Task: estimate the TM result for Bi substituting for Ti in orthorhombic CaTiO3 (Pnma) (1 in 8) (remark: doubtful: the moment doesn't fit the electron count, so bands are partly filled on this k-mesh).
Answer: net spin moment of the cell 0.775 μB and largest spin moment on one atom 0.157 μB

Task: estimate the rev-vdW-DF2 result for tetragonal Ag₂Au₄Ca (I4/mmm, tetragonal).
Answer: density of states within about 0.2 eV of the Fermi level 0.323 states/eV per atom

Task: estimate the HSE06 hybrid DFT result for orthorhombic RhTaGe (Pnma, orthorhombic).
Answer: computed band gap 0.0 eV

Task: estimate the HISS result for the rhombohedral Ru₇Ta₆ (10-11) surface (R-3m, rhombohedral) (13.1 Å thick layer) (remark: doubtful: it includes the strain energy of another functional's geometry).
Answer: surface energy 2.6 J/m2

Q: What does r2SCAN meta-GGA give for orthorhombic MnMgTeSe (Pmm2, orthorhombic)?
A: The volume is 29 Å³/atom.

Task: estimate the MS-B86bl result for a neutral interstitial carbon atom in orthorhombic Sn₂CuAu₈ (Immm, orthorhombic) (33-atom cell, μi = μi(pure element)) (remark: doubtful: it includes the strain energy of another functional's geometry).
Answer: formation energy 3.4 eV

Q: What does r²SCAN+rVV10 give for a neutral indium vacancy in tetragonal InPd₆Mn (P4/mmm, tetragonal) (32-atom host supercell)?
A: The density of states within about 0.4 eV of the Fermi level is 0.803 states/eV per atom, the spin polarisation near the Fermi level is -10.20 %, the net spin moment of the cell is 20.42 μB and the largest spin moment on one atom is 4.255 μB.

Q: What does HSE06 hybrid DFT give for a (11-20)-oriented film of RbRuF₆ (rubidium hexafluororuthenate(V)) (thickness ~8 Å, Cl replacing the outermost F atoms)?
A: The net magnetic moment is 0.4 μB/atom.

Q: What does HSE06 hybrid DFT give for a neutral iridium-on-tantalum antisite defect in tetragonal Ir₉Ta₂Zr (P4/mmm, tetragonal) (24-atom cell, μi = μi(pure element)) (remark: doubtful: it includes the strain energy of another functional's geometry)?
A: The formation energy is 4.7 eV.

Task: estimate the r2SCAN meta-GGA result for the orthorhombic In₃Pt₂Sr (110) surface (Cmcm, orthorhombic) (13.5 Å thick layer).
Answer: surface energy 0.9 J/m2

Task: estimate the MEAM (force field) result for trigonal Ni₈CoMn₂Fe (P-31m, trigonal).
Answer: elastic constant C44 68.42 GPa, highest zone-centre vibration of the computed cell 285.2 cm⁻¹, Poisson's ratio (Hill average) 0.308, longitudinal speed of sound in a polycrystal 5.765 km/s, transverse speed of sound in a polycrystal 3.034 km/s and elastic Debye temperature 450.4 K

Task: estimate the r2SCAN meta-GGA result for a neutral palladium vacancy in tetragonal Ni₉PdPt₂ (P4/mmm, tetragonal) (48-atom cell, μi = μi(pure element)).
Answer: formation energy 1.7 eV

Task: estimate the HSE12s result for monoclinic Pt₃VS₂Se₆ (Pm, monoclinic).
Answer: density of states within about 0.4 eV of the Fermi level 0.224 states/eV per atom, spin polarisation near the Fermi level 13.01 % and largest spin moment on one atom 1.879 μB

Q: What does mBJ give for monoclinic Ag₃CsTe₂ (C2/m, monoclinic)?
A: The computed band gap is 2.9 eV.

Q: What does BEEF-vdW give for a neutral copper self-interstitial in monoclinic Cu₁₂Sr (C2/m, monoclinic) (26-atom host supercell)?
A: The density of states within about 0.4 eV of the Fermi level is 0.314 states/eV per atom.

Q: What does r²SCAN+rVV10 give for a neutral nickel vacancy (site 2 of 3) in tetragonal CuNi₄Y₂As₃ (P-4m2, tetragonal) (30-atom cell, μi = μi(pure element))?
A: The formation energy is 0.6 eV.

Q: What does DFT (PBEsol) give for a carbon dopant on a nitrogen site (site 3 of 4) in rhombohedral In₂Sc₃Y₃N₈ (R-3m, rhombohedral) (1 of 24 replaced) (remark: doubtful)?
A: The substitution energy is 3.5 eV.

Task: estimate the DFT (PBEsol) result for the orthorhombic GaZn₂Ti₃ (100) surface (Cmmm, orthorhombic) (4.0 Å thick layer).
Answer: work function 3.9 eV

Q: What does ωB97X give for anatase TiO2 (I41/amd)?
A: The computed widest gap near the Fermi level is 8.568 eV and the computed gap between filled and empty levels is 8.568 eV.
In the lab, it shows a band gap of 3.2 eV (anatase).

Task: estimate the GAM result for the monoclinic Al₄GaPAs₄ (010) surface (Cm, monoclinic) (8.0 Å thick layer).
Answer: surface energy 0.6 J/m2

Task: estimate the r2SCAN meta-GGA result for a (100)-oriented film of CoMo₂B₂ (thickness ~11 Å, Fe replacing the outermost Co atoms).
Answer: density of states within about 0.2 eV of the Fermi level 0.568 states/eV per atom, spin polarisation near the Fermi level -2.51 % and largest spin moment on one atom 3.167 μB

Q: What does r²SCAN+SOC give for the monoclinic Ga₅ZnAg₆ (010) surface (C2/m, monoclinic) (13.1 Å thick layer) (remark: doubtful: it includes the strain energy of another functional's geometry)?
A: The surface energy is 0.7 J/m2.

Task: estimate the SG4 result for monoclinic Al₆Te₅Se₃ (Pm, monoclinic) (remark: doubtful: it includes the strain energy of another functional's geometry).
Answer: energy of mixing from Al3Se4 and Al3Te4 in the R-3m structure 42.02 meV/atom

Q: What does HISS give for MnNi5Zn6 (Immm)?
A: The computed band gap is 0.0 eV.